First-principles data

With WC, we obtain for HfCa6S8 (Fm-3m) (under uniaxial strain of +1.5% in the [111] direction) a mean electron effective mass of 0.53 m_e. Calculations on Rb2NbO3F (I4mm) with DFT-HSE06 (remark: doubtful) yield a mean electron effective mass of 0.45 m_e. Calculations on Y2SbO2 (I4/mmm) with SevenNet-l3i5 (machine-learned potential) (remark: without LO-TO splitting) yield a highest zone-center phonon frequency of 506 cm-1. Calculations on InRh2Mn (P4/mmm) (-1% (001) biaxial strain) with AM05 yield a computed band gap of 0.00 eV. Calculations on Tl2MgP2 (P63/mmc) with AM05 yield a density of states within about 0.2 eV of the Fermi level of 0.244 states/eV per atom. With DD-r2SCANH, we obtain for CO (carbon monoxide) (Pnma) a computed smallest direct gap of 12.23 eV. With optB88-vdW, we obtain for Sn2In3AlMn6Zr (P-6m2) (spin polarization neglected) a density of states within about 0.4 eV of the Fermi level of 1.498 states/eV per atom. Calculations on In2BiYO6 (P-6m2) with DFT-r2SCAN yield a hole mass (harmonic mean over directions) of 1.794 m_e. With HSE06+D3, we obtain for C10H6Ga2F4N4 (C2/m) a volume of 12.3 Å³/atom. Calculations on CaIrO3 (P6322) (+1.5% biaxial strain in the (0001) plane) with DFT (LDA) yield a volume of 13.2 Å³/atom. Experiment gives unstrained CaIrO3 (Cmcm) a volume of 11.31 Å³/atom (205 K, diffraction). Calculations on YO2 (C2/m) with DFT-HSE06 yield a computed smallest direct gap of 5.956 eV and a median energy of the optical transitions of 11.60 eV. Calculations on Sr2CuPBi (P21/m) with DFT-HSE06 yield a computed band gap of 0.00 eV. With N12-SX, we obtain for ZnMgCs2P2 (P-4m2) a computed smallest direct gap of 1.525 eV. Calculations on CH7Ga3O (P-1) (-2.4% (010) biaxial strain) with rVV10 yield an energy relative to the unstrained cell of 0.496 meV/atom and a mean in-plane stress, positive in tension of -0.199 GPa. With DFT-PBEsol, we obtain for FeRuBa2O6 (Fm-3m) (under uniaxial strain of -0.75% in the [111] direction) a volume of 12.5 Å³/atom. With r2SCAN-L, we obtain for RuTa7 (I4/mmm) a volume of 17.5 Å³/atom. Calculations on NiCrF6 (R-3) (-3% biaxial strain in (0001), no Poisson relaxation) with DFT-r2SCAN yield a net magnetic moment of 0.00 μB/atom. Calculations on Cr7V (I4/mmm) (pressure: 6 GPa) with DFT (LDA) yield a density of states within about 0.2 eV of the Fermi level of 0.593 states/eV per atom. Calculations on Y5Zr3N8 (R-3m) with DFT-HSE06 yield a volume of 13.3 Å³/atom. With DFT-HSE06, we obtain for Zr3Ga3Al2 (Pmmm) a formation energy of -0.58 eV/atom. Calculations on 4Ha-niobium(IV) selenide with GFN1-xTB (tight binding) (remark: doubtful: it relaxed to a cell whose proportions differ from the given one's by over 8%) yield a computed band gap of 0.00 eV. Measurements on it find a band gap of 0 eV (a metal, no gap). Calculations on SrRuO3 (monostrontium ruthenate) (P63mc) (pressure: 15 GPa) with DFT (LDA) yield a density of states within about 0.2 eV of the Fermi level of 0.677 states/eV per atom. With DFT-r2SCAN, we obtain for Zn2Cu4SiGeS8 (C2) (under uniaxial strain of +2% in the [010] direction) a computed smallest direct gap of 1.252 eV. Calculations on InGeP (P63mc) with PBEsol+SOC yield a density of states within about 0.2 eV of the Fermi level of 0.393 states/eV per atom. Calculations on Al2Au2Cd2Sr (R-3m) with DFT-r2SCAN yield a bulk modulus of 68 GPa. With PBEsol+DMFT, we obtain for CsCl-type GaRu (-1.5% (001) biaxial strain) a largest lasting moment of a d shell in the paramagnet of 0.160 μB, a largest instantaneous moment of a d shell of 1.463 μB and a mass enhancement of the quasiparticles of 1.229. Calculations on Nb2SrBa3O9 (P-3m1) (+2.25% [0001]/[11-20] shear strain) with DFT-r2SCAN (remark: doubtful) yield a hole mass (harmonic mean over directions) of 1.905 m_e. Calculations on Sr2CaB2Se6 (C2/m) with r2SCAN0 yield a computed smallest direct gap of 3.392 eV. With PET-OMat-S (machine-learned potential), we obtain for Zn2Si2P3Bi (C2) a lowest optical phonon at the zone centre (negative if imaginary) of 73.32 cm⁻¹. Calculations on C18H14N2S4 (P21/c) (+1% (100) biaxial strain) with mTASK (remark: doubtful) yield a hole mass (harmonic mean over directions) of 6.020 m_e. With DFT-r2SCAN, we obtain for MgPb2SbAs (Cmc21) a computed smallest direct gap of 0.451 eV. With DFT-PBEsol, we obtain for Sn6AuCu3 (R-3m) a computed band gap of 0.00 eV.